Calculated properties

## Mg8Si3GeO16 [Pm]
r²SCAN results
a-axis length: 4.788 Å
unit-cell edge length b: 5.974 Å
c-axis lattice parameter: 10.19 Å
ρ_calc: 3.458 g/cm^3
mean NN distance: 1.775 Å
angle between the a and c axes of the conventional cell: 90.05 deg

## tetragonal NbRh [P4/mmm, No. 123]
GGA-PBEsol results
a-axis length: 2.827 Å
c-axis lattice parameter: 3.831 Å
ρ_calc: 10.62 g/cm^3
mean NN distance: 2.768 Å
measured: a = 2.842, c = 3.809 Å (diffraction)

## tetragonal RuCuAl₄ [P4/mmm, No. 123], +2.25% (001) biaxial strain
r²SCAN results
a-axis length: 4.205 Å
c-axis lattice parameter: 5.662 Å
ρ_calc: 4.519 g/cm^3
mean NN distance: 2.529 Å
shortest Al nearest-neighbour distance: 2.527 Å
largest Al–ligand distance in the first coordination shell: 2.543 Å

## orthorhombic ordered Hf₀.₅Zr₀.₅Zn₂ [Immm, No. 71]
r²SCAN results
a-axis length: 4.272 Å
unit-cell edge length b: 6.352 Å
c-axis lattice parameter: 7.401 Å
ρ_calc: 8.785 g/cm^3
mean NN distance: 2.614 Å

## delafossite CuGaO2 [R-3m], -0.75% uniaxial strain along [11-20]
HSE06 results
a-axis length: 2.984 Å
c-axis lattice parameter: 17.19 Å
ρ_calc: 6.242 g/cm^3
mean NN distance: 1.891 Å
shortest Cu nearest-neighbour distance: 1.859 Å
largest Cu–ligand distance in the first coordination shell: 1.859 Å
measured: unstrained CuGaO2 (R-3m): density 6.034 g/cm³ (X-ray); unstrained CuGaO2 (delafossite, R-3m): a = 2.977, c = 17.171 Å

## orthorhombic Y₃Ge₇ [Cmmm, No. 65], +1.2% (001) biaxial strain
r²SCAN results
a-axis length: 4.053 Å
unit-cell edge length b: 25.30 Å
c-axis lattice parameter: 4.083 Å
ρ_calc: 6.147 g/cm^3
mean NN distance: 2.846 Å
shortest Ge nearest-neighbour distance: 2.576 Å

## BaLuCr2O6 [P1]
PBE+U results
a-axis length: 5.515 Å
unit-cell edge length b: 5.550 Å
c-axis lattice parameter: 7.787 Å

## rhombohedral Mg₄Pd₃Zn [R3̄m, No. 166]
r²SCAN results
a-axis length: 4.486 Å
c-axis lattice parameter: 22.11 Å
ρ_calc: 6.231 g/cm^3
mean NN distance: 2.728 Å

## trigonal Sn₂ZrS₃Te₃ [P3m1, No. 156], -0.8% strain applied along the [112̄0] axis
r2SCAN+rVV10 results
a-axis length: 3.863 Å
c-axis lattice parameter: 19.20 Å
ρ_calc: 5.435 g/cm^3
mean NN distance: 2.733 Å
shortest Sn nearest-neighbour distance: 2.622 Å
largest Sn–ligand distance in the first coordination shell: 2.900 Å

## AlAgF6 [R-3], -1% uniaxial strain along [0001]
r²SCAN results
a-axis length: 4.922 Å
c-axis lattice parameter: 13.40 Å
ρ_calc: 4.410 g/cm^3
mean NN distance: 1.841 Å
shortest F nearest-neighbour distance: 1.806 Å
largest F–ligand distance in the first coordination shell: 1.806 Å

## monoclinic PdGa₂F₈ [C2/m, No. 12], at p = 2 GPa
r2SCAN+rVV10 results
a-axis length: 11.11 Å
unit-cell edge length b: 5.115 Å
c-axis lattice parameter: 4.671 Å
ρ_calc: 5.407 g/cm^3
mean NN distance: 1.871 Å
shortest Ga nearest-neighbour distance: 1.773 Å

## Sc2In2GaN5 [R3m]
GGA-PBEsol results
a-axis length: 3.202 Å
c-axis lattice parameter: 38.50 Å
ρ_calc: 6.691 g/cm^3
mean NN distance: 2.230 Å
shortest Sc nearest-neighbour distance: 2.225 Å
largest Sc–ligand distance in the first coordination shell: 2.231 Å